Computed values

At the r²SCAN level, a 2D slab of 3R-TaS₂ (space group R3m) (layer count 1) (remark: doubtful: it includes the strain energy of another functional's geometry) shows a ΔE_f of -1.21 eV/atom.
At the PET-OMat-S (machine-learned potential) level, TaMoCN (space group P3m1) shows a ΔE_f of -0.43 eV/atom.
According to PBEsol, beta-Si₃N₄ has a ΔE_f of -1.17 eV/atom. Experimentally, it has a formation enthalpy of -828 kJ/mol (powder, 298.15 K, fluorine combustion calorimetry).
According to r²SCAN, K2ZrF6 (space group C2/c) (remark: doubtful: it includes the strain energy of another functional's geometry) has a ΔE_f of -3.71 eV/atom.
At the PBEsol level, Mg2Ir5NiB2 (space group P4/mbm) shows a ΔE_f of -0.36 eV/atom.
According to WC, Y₂Si₃N₄O₃ (space group P4̄2₁m) has a ΔE_f of -2.32 eV/atom.
At the PBE+D3(BJ) level, Li₈In₄AlGaAs₂ (space group C2/m) (remark: doubtful: it includes the strain energy of another functional's geometry) shows a ΔE_f of -0.35 eV/atom.
At the MACE-MPA-0 (machine-learned potential) level, a sheet of TaSnSe4 (space group P2/m) (1 layer) (remark: doubtful: it includes the strain energy of another functional's geometry) shows a ΔE_f of -0.56 eV/atom.
At the WC level, Ta₂Nb₄CN₂ (space group C2) (remark: doubtful: it includes the strain energy of another functional's geometry) shows a ΔE_f of -0.91 eV/atom.
According to MACE-MPA-0 (machine-learned potential), intermetallic PtCu₂ (space group I4/mmm) (remark: doubtful: it relaxed to a cell whose proportions differ from the given one's by over 8%) has a ΔE_f of -0.11 eV/atom.
According to MACE-MPA-0 (machine-learned potential), CdZnAlGa₃O₈ (space group R3m) has a ΔE_f of -2.05 eV/atom.
At the r²SCAN level, tungsten molybdenum nitride (WMoN₂) (space group P3m1) shows a ΔE_f of -0.17 eV/atom.